Computed values

Formula  Space group  System  Functional  Remark  Result  lab value
cubic LaCrO3  -  -  AM05  not the ground state  average volume per atom 11 Å^3/atom  volume = 11.86 Å³/atom (diffraction)
ordered Hf0.5Ti0.5NbCN  #156  +1% uniaxial strain along [11-20]  r2SCAN  -  cell length a 3.074 Å; length of lattice vector c 10.68 Å; crystal density 8.761 g/cc; mean nearest-neighbour distance 2.196 Å; d_min(Hf–first shell) 2.230 Å; distance from Hf to its farthest first-shell neighbor 2.283 Å  -
SrHF  #216  -  AM05  -  average volume per atom 16 Å^3/atom  -
Mo4S3Te5  Cm  -1.5% uniaxial strain along [100]  LDA  -  calculated VBM–CBM gap 0.2 eV  -
CdGeS2  #140  -  PBEsol  -  crystal density 4.141 g/cc; mean nearest-neighbour distance 2.431 Å; cell length a 8.305 Å; length of lattice vector c 5.795 Å; mean Ge-site bond distance (CN = 4) 2.275 Å  -
PbCl2  -  2D sheet, +4.5% biaxial strain in its plane  PBE  -  calculated minimum direct band gap 3.649 eV  -
ordered Hf0.5Ti0.5RuO4  #99  -  SevenNet-l3i5 (machine-learned potential)  without LO-TO splitting  highest-frequency Γ mode without LO–TO splitting 681 cm-1  -
Rb2Sn2O3  #166  +1% biaxial strain in the (0001) plane, other dimensions held  HSE06@PBE  -  calculated VBM–CBM gap 1.9 eV  -
KLaRu2O6  #44  -  PBEsol  -  net magnetization 0.3 Bohr magnetons per atom  -
ordered Mg0.5Cd0.25Zn0.25O  #6  -  PBE  -  bulk modulus K 110 GPa  -
ZrN  #194  +2.25% biaxial strain in the (10-10) plane, other dimensions held  revPBE  -  density of electronic states g(E) within roughly 0.2 eV on either side of the Fermi level 0.302 states/eV per atom  -
CsCl-type RuSi  Pm-3m  -  PBE  without LO-TO splitting  highest-frequency Γ mode without LO–TO splitting 222 cm-1  -
ScCu3Se3  #148  -  PBEsol  -  hole effective mass (harmonic mean over directions) 0.271 m_e  -
Li2TaSbO6  #146  -  PW91  -  conduction-band effective mass 0.68 m_e  -
Ta3W4Ag  #6  -  LDA  -  density of electronic states g(E) within roughly 0.2 eV on either side of the Fermi level 0.687 states/eV per atom  -
YNbO4  #4  +2.25% uniaxial strain along [001]  PBEsol  -  cell length a 5.145 Å; lattice parameter b 5.152 Å; length of lattice vector c 5.456 Å; crystal density 5.705 g/cc; mean nearest-neighbour distance 2.013 Å; d_min(Nb–first shell) 1.906 Å  unstrained YNbO4 (C2/c): density = 5.52 g/cm³
InS  -  2D sheet, -0.75% uniaxial strain in its plane, at right angles to a shortest lattice vector  HSE06@PBE  -  ionisation energy 6.9 eV  -
ordered TiSe1.25Te0.75  #6  -  r2SCAN+D3(BJ)  -  E_form -1.0 eV atom⁻¹  -
ordered Hf0.5Zr0.5O2  #4  -1.2% biaxial strain in the (001) plane  PBEsol  -  cell length a 4.974 Å; lattice parameter b 4.995 Å; length of lattice vector c 5.285 Å; crystal density 8.441 g/cc; mean nearest-neighbour distance 2.053 Å; d_min(Hf–first shell) 2.022 Å  -
DyPtBi  #216  +1% biaxial strain in the (001) plane  PET-OMat-S (machine-learned potential)  -  average volume per atom 26 Å^3/atom  -
CdHgSSe  R3m  at 2 GPa  Stillinger-Weber (force field)  -  average volume per atom 26 Å^3/atom  -
Th3Ge2  P4/mbm  -  r2SCAN  -  density of electronic states g(E) within roughly 0.2 eV on either side of the Fermi level 0.829 states/eV per atom  -
TiSn3S8  #65  at 1.5 GPa  optB88-vdW  -  calculated VBM–CBM gap 0.0 eV  -
L1₂-ordered Pt3Ag  -  +1.5% biaxial strain in the (110) plane  EAM (force field)  -  average volume per atom 15 Å^3/atom  unstrained Pt3Ag (Pm-3m): volume = 14.83 Å³/atom (diffraction)
Pd3Ag3Sn2  #166  on the lattice of Pd3Cu3Sn2  PBE  -  mean nearest-neighbour distance 2.666 Å; mean first-shell distance at the Ag site 2.879 Å  -
CoTi  Pm-3m  -  WC  doubtful  net magnetization 0.3 Bohr magnetons per atom  -
wurtzite BeTe  #186  -  GW (G₀W₀@PBE)  -  calculated minimum direct band gap 3.724 eV  BeTe (F-43m): smallest direct gap = 4.2 eV
InAl2P3  #36  -0.75% biaxial strain in the (001) plane  PBE  -  cell length a 11.86 Å; lattice parameter b 6.852 Å; length of lattice vector c 6.566 Å; crystal density 3.257 g/cc; mean nearest-neighbour distance 2.400 Å; d_min(Al–first shell) 2.365 Å  -
β-Ta  P42/mnm  -3% uniaxial strain along [001]  spline MEAM (force field)  -  energy relative to the unstrained structure 11.24 meV atom⁻¹; σ_uniaxial (tensile > 0) -6.611 GPa  -
ordered W0.5Mo0.5Te2  #187  -  rev-vdW-DF2  -  lowest ω_opt(Γ) (< 0 if imaginary) 24.11 cm-1  -
La2GeSiO7  #8  -  PBE  -  average volume per atom 16 Å^3/atom  -
ordered Ge1.5Si1.5C  #160  -  PBE  -  E_form 0.5 eV atom⁻¹  -